Calculated properties

Calculations on SrYNO (P4/mmm) (using the CaYNO cell parameters) with HSE06 hybrid DFT yield a calculated Eg^dir of 1.163 eV.

Calculations on CaMn₂P₂ (P3̄m1) with r2SCAN meta-GGA yield a frequency of the lowest Γ-point optical mode (negative values denote imaginary frequencies) of 133.8 cm-1.

With DD-r2SCANH, we obtain for ordered Mg₀.₄Cd₀.₆Se (I4̄m2) ((001) plane strained biaxially by -0.5%) a calculated E_gap of 2.80 eV.

With DFT (PBEsol), we obtain for SnPbGe2 (Pmc21) (+1.6% biaxial strain in the (001) plane) (remark: without LO-TO splitting) an ω_max(Γ) of 213 cm-1.

With r2SCAN+D3(BJ), we obtain for GaSeI (P21/m) (remark: without LO-TO splitting) an ω_max(Γ) of 292 cm-1.

Calculations on TiNi2Si (Fm-3m) with r2SCAN meta-GGA yield a ΔHf of -0.64 eV per atom.

Calculations on zinc-blende HgSe (F-43m) (-1.5% uniaxial strain along [111]) with N12 yield an atomic volume of 29.4 Å³ per atom. As measured, unstrained HgSe (F-43m) has a volume of 28.15 Å³/atom (diffraction).

With OFR2, we obtain for MgZn₅Te₆ (P3̄1m) (remark: doubtful: the cell and its end members may not have kept one structure) an enthalpy of mixing ΔH_mix from the P63/mmc end members MgTe and ZnTe of 13.15 meV/atom.